DFT results

Within PET-OMat-S (machine-learned potential), kalininite (zinc thiochromite) is found to have an E_form of -0.78 eV per atom.
FePtSi2 (P21, No. 4) was studied in revPBE (remark: doubtful: it includes the strain energy of another functional's geometry), where its E_form equals -0.35 eV per atom.
Pd4Te3SeS4 (P1, No. 1) was studied in LDA (remark: doubtful: it includes the strain energy of another functional's geometry), where its E_form equals -0.29 eV per atom.
MnP-type chromium phosphide was studied in LDA (remark: doubtful: it includes the strain energy of another functional's geometry), where its E_form equals -0.65 eV per atom. Experiment gives it a formation enthalpy of -106.7 kJ/mol (298 K, relative to red phosphorus).
Al3GaTeSe3 (Cm, No. 8) was studied in PBE+D3(BJ), where its E_form equals -0.55 eV per atom.
Within PBEsol, anatase titanium dioxide (I41/amd, No. 141) is found to have an E_form of -3.16 eV per atom. In the lab, TiO2 (I41/amd) shows a formation enthalpy of -938.7 kJ/mol, or -3.243 eV/atom (298 K, NIST-JANAF thermochemical tables).
Ga2Al3P3As2 (Cm) was studied in PET-OMAD-S (machine-learned potential), where its E_form equals -0.45 eV per atom.
YAl5N6 (C2/m, No. 12) was studied in SCAN (remark: doubtful: it includes the strain energy of another functional's geometry), where its E_form equals -1.42 eV per atom.